{"compound": "AgAlSiS4", "space_group": "I-4", "system": "-0.5% biaxial strain in the (001) plane", "method": "hybrid DFT (HSE06)", "computed band gap [eV]": 4.05}
{"compound": "SnPbAuBr7", "space_group": "P1", "method": "hybrid DFT (HSE06)", "computed band gap [eV]": 1.71}
{"compound": "Ti-V-Ru compound TiV3Ru4", "space_group": "P4/mmm, tetragonal", "method": "DFT (r2SCAN)", "computed band gap [eV]": 0.00}
{"compound": "Zn3SiAl", "space_group": "P63mc, hexagonal", "system": "in the Zn3GaAl lattice", "method": "SG4", "computed band gap [eV]": 0.00}
{"compound": "Nowotny–Juza ZnLiP", "system": "biaxial ε∥ = -2%, (111) plane", "experimental value": "unstrained ZnLiP (F-43m): band gap = 2.04 eV (optical measurement at room temperature)", "method": "LMBJ", "computed band gap [eV]": 1.88}
{"compound": "Sr2NaNSe", "space_group": "P4/mmm, tetragonal", "method": "vdW-DF3-opt1", "computed band gap [eV]": 0.00}
{"compound": "Co-Fe compound Co2Fe3", "space_group": "C2/m, monoclinic", "system": "biaxial ε∥ = +2.4%, (001) plane", "method": "DFT-PBEsol", "computed band gap [eV]": 0.00}
{"compound": "potassium bismuth sulfide (KBiS2)", "space_group": "R3m, rhombohedral", "experimental value": "KBiS2 (R-3m): band gap = 1.55 eV (powder, diffuse reflectance)", "method": "hybrid DFT (HSE06)", "computed band gap [eV]": 2.02}
{"compound": "barium nickel nitride (Ba2NiN2)", "space_group": "Fmmm, orthorhombic", "method": "PBE0", "computed band gap [eV]": 2.25}
{"compound": "Ti-Mo compound TiMo7", "space_group": "P4/mmm, tetragonal", "system": "biaxial ε∥ = -3%, (001) plane", "method": "HISS", "computed band gap [eV]": 0.00}
{"compound": "Al3In5P4Sb4", "space_group": "R3m, rhombohedral", "system": "in the In5Al3As4Sb4 lattice", "method": "HISS+SOC", "computed band gap [eV]": 0.00}
{"compound": "CaCO3", "space_group": "Ama2", "method": "hybrid DFT (HSE06)", "computed band gap [eV]": 6.67}
{"compound": "Zn2TeS", "space_group": "Pmc21", "experimental value": "ZnS0.5Te0.5 (alloy): band gap = 2.36 eV", "method": "hybrid DFT (HSE06)", "computed band gap [eV]": 2.15}
{"compound": "Sc-Ni-Ru-Ir compound Sc6NiRu2Ir3", "space_group": "C2/m, monoclinic", "system": "+1% strain applied along the [010] axis", "method": "hybrid DFT (HSE06)", "computed band gap [eV]": 0.00}
{"compound": "V-Ga compound V3Ga", "space_group": "Pm-3n, cubic", "system": "in the Nb3Ga lattice", "experimental value": "unstrained V3Ga (phase not stated): band gap = 0 eV (a metal, no gap)", "method": "mBEEF", "computed band gap [eV]": 0.00}
{"compound": "Zr-Sc-Ru-Pd compound Zr3Sc3Ru2Pd4", "space_group": "I4/mmm, tetragonal", "method": "hybrid DFT (HSE06)", "computed band gap [eV]": 0.00}
{"compound": "GeClBr", "space_group": "C2/m, monoclinic", "method": "hybrid DFT (HSE06)", "computed band gap [eV]": 3.31}
{"compound": "calcium yttrium oxide (CaY2O4)", "space_group": "Cmcm, orthorhombic", "method": "RS-DDH", "computed band gap [eV]": 5.63}
{"compound": "Hf-Ti-Au-Cu compound HfTiAuCu", "space_group": "P4mm, tetragonal", "method": "HISS", "computed band gap [eV]": 0.00}
{"compound": "B7NP6", "space_group": "I-4m2, tetragonal", "method": "DFT (r2SCAN)", "computed band gap [eV]": 0.76}
{"compound": "Au-In-Sn compound AuInSn2", "space_group": "P4/mmm, tetragonal", "method": "hybrid DFT (HSE06)", "computed band gap [eV]": 0.00}
{"compound": "copper chromium bromide (Cu2CrBr6)", "space_group": "R-3, rhombohedral", "system": "in the Cu2MoBr6 lattice", "method": "rVV10", "computed band gap [eV]": 0.00}
{"compound": "calcium palladium hydride (Ca2PdH4)", "space_group": "I4/mmm, tetragonal", "method": "r2SCAN0", "computed band gap [eV]": 1.42}
{"compound": "AlIn2P2As", "space_group": "P3m1, trigonal", "system": "biaxial ε∥ = -4.5%, (0001) plane", "method": "hybrid DFT (HSE06)", "computed band gap [eV]": 1.73}
{"compound": "Y3Cu2Ag", "space_group": "P4/mmm", "method": "hybrid DFT (HSE06)", "computed band gap [eV]": 0.00}
{"compound": "Be4SeTe3", "space_group": "P-4m2, tetragonal", "method": "DFT (LDA)", "computed band gap [eV]": 1.70}
{"compound": "indium gallium aluminum nitride (InGaAl2N4)", "space_group": "R-3m, rhombohedral", "system": "+2% biaxial strain in (0001), no Poisson relaxation", "method": "WC", "computed band gap [eV]": 1.67}
{"compound": "Pt-Tl compound Pt3Tl", "space_group": "Pm-3m, cubic", "method": "HISS", "computed band gap [eV]": 0.00}
{"compound": "SnSiGe2", "space_group": "Pm, monoclinic", "system": "-1% strain applied along the [010] axis", "method": "PBEsol+SOC", "computed band gap [eV]": 0.00}
{"compound": "Ta-Zn compound TaZn3", "space_group": "P4/mmm, tetragonal", "method": "DFT-PBEsol", "computed band gap [eV]": 0.00}
{"compound": "β-HgCu2I4", "space_group": "I-42m, tetragonal", "experimental value": "HgCu2I4 (I-42m): band gap = 1.96 eV (film, optical measurement)", "method": "DSH", "computed band gap [eV]": 2.81}
{"compound": "MAX-phase GaMo2C", "system": "+1% strain applied along the [1-100] axis", "experimental value": "unstrained GaMo2C (MAX phase, P63/mmc): band gap = 0 eV (a metal, no gap)", "method": "LAK", "computed band gap [eV]": 0.00}